Calculated properties

With r²SCAN, we obtain for Ag1 Al1 Sc1 Zn1 [F-43m] (biaxial ε_∥ = +2%, (001) plane) (remark: doubtful: the average over energy may be far from the value at the Fermi level itself, and can even change the other way) an electronic DOS in a window of about ±0.2 eV centered on the Fermi energy of 0.295 states/eV per atom. Calculations on In2SnS [I-42d] with r²SCAN yield a crystallographic density D_x of 5.083 g cm⁻³, a mean nearest-neighbour distance of 2.695 Å, a lattice parameter a of 6.235 Å, a lattice parameter c of 12.79 Å and a mean separation ⟨d⟩ between sulfur and its 4 closest neighbors of 2.665 Å. With LDA, we obtain for As2 B5 N3 [Imm2] a V/N of 8.4 A^3/atom. Calculations on K2 Li2 Te4 Zr1 [C222] with PBEsol yield a B_0 of 14 GPa. With PBEsol, we obtain for ordered VSi0.5Ge0.5 [P2_1] an electronic DOS in a window of about ±0.4 eV centered on the Fermi energy of 0.619 states/eV per atom, an isotropic shear modulus μ (Hill approximation) of 89.84 GPa, an aggregate Young's modulus Y (VRH) of 231.3 GPa, an ω_max(Γ) of the simulation cell of 450.8 cm-1, an E_mix (ref. VGe and VSi, both P213) of 9.507 meV per atom and a VRH Poisson's ratio of 0.287. Calculations on Ga2 Hf2 La1 [I4/mmm] with r2SCAN+rVV10 yield a V/N of 23.0 A^3/atom. Calculations on Cd2 O8 Zr3 [C2/m] with PBE0 yield a Debye temperature from elastic constants of 352.6 K. With r2SCAN+rVV10, we obtain for As1 Bi3 Ge2 Hg2 [C2] an electronic DOS in a window of about ±0.2 eV centered on the Fermi energy of 0.096 states/eV per atom. With HSE06, we obtain for Br1 F4 I3 Rb4 [Amm2] a mean separation ⟨d⟩ between iodine and its 2 closest neighbors of 2.602 Å. Calculations on Cd1 S1 Se5 Zn5 [Cm] with LDA yield a ΔE_f of -0.68 eV per atom. With HSE06, we obtain for P2 Pd2 Ta1 [P-3m1] an elastic modulus C33 of 219.4 GPa, an elastic modulus C44 of 51.85 GPa, a VRH Poisson's ratio of 0.373, a longitudinal wave speed c_L in a polycrystal of 5.032 km/s, a shear sound speed (polycrystalline) of 2.264 km/s and a Debye temperature from elastic constants of 304.2 K. With SCAN, we obtain for HfN [P63/mmc] a V/N of 11.4 A^3/atom. In experiments on HfN (Fm-3m), the volume is 11.53 Å³/atom (diffraction). With r²SCAN, we obtain for C1 Co1 Cr1 Fe1 Ga1 [Pmmm] a calculated energy band gap of 0.00 eV. Calculations on Ca4MgZnO6 [C2/m] with r²SCAN yield a low-frequency dielectric constant of 17.6. Calculations on ordered Mg0.5Zn0.5Ag [Fm-3m] with PBEsol yield an electronic DOS in a window of about ±0.2 eV centered on the Fermi energy of 0.256 states/eV per atom, a Fermi velocity averaged over the Fermi surface of 13.47 10⁵ m/s, a direction-averaged ω_p of 8.805 eV and a ρ × λ (directional average) of 8.707 10⁻¹⁶ Ω m². With rVV10, we obtain for N2 O1 [Pnma] a V/N of 14.9 A^3/atom.